DFT results

Within DFT (r2SCAN), the (010) surface of Li2MnN2 (Ibam) is found to have an IP of 3.1 eV. A (101)-oriented surface of La4Ir (I41/amd, No. 141) was studied in DFT (r2SCAN), where its γ_surf equals 0.7 J/m2. MgTa2O6 (Pbcn) was studied in the study of doping limits (r2SCAN, against HSE06's band edges), where its CBM energy minus n-type Fermi-level pinning energy equals 0.33 eV and its E_pin(p-type) − E_VBM equals 2.06 eV. Within DFT (r2SCAN), a neutral oxygen vacancy in MgIr2O6 (P42/mnm, No. 136) (O-rich growth conditions) is found to have an energy of formation of 3.3 eV. Within HSEsol, Cu8Be15Ga8SnTe32 (P-4) is found to have a net magnetization of 0.0 Bohr magnetons per atom. alpha-sodium molybdate (gap: G0W0) was studied in the Bethe-Salpeter equation (on r2SCAN's bands), where its lowest singlet exciton binding energy from the Bethe–Salpeter equation equals 2.932 eV, its first bright exciton energy above S1 equals 276 meV, its energy difference ΔE between the first non-dark singlet state and the lowest singlet state equals 276 meV, its total oscillator strength of the first bright excitonic transition equals 0.85 per nm³, its polarization-maximized oscillator strength of the lowest bright excitonic transition equals 0.9 per nm³ and its exciton singlet–triplet splitting equals 493.1 meV. The (1-11) surface of Sb16Se21S3 (P-1) was studied in r2SCAN+rVV10, where its γ_surf equals 0.3 J/m2. Al3O3N (R-3m, No. 166) was studied in DD-RSH-CAM, where its calculated E_gap equals 7.3 eV. Within r2SCAN+rVV10, Ni2MnAl (Fm-3m) is found to have a lowest formation energy of an AB + BA antisite defect pair of 0.49 eV. T2-MgAl2C2 (P-3m1, No. 164) was studied in r2SCANh, where its cell volume per atom equals 11 Å^3/atom. In experiments on it, the volume is 11.49 Å³/atom (298 K, diffraction). Within DFT (r2SCAN), the (331) surface of LaIr2 (Fd-3m) is found to have an E_vac − EF of 3.4 eV. InIr2O6 (P21/m) was studied in SCAN, where its highest magnetic moment on any atom equals 0.20 μ_B, its μ0M equals 0.00 T and its energy by which FM order is favored over the best competing order equals -5 meV per magnetic atom.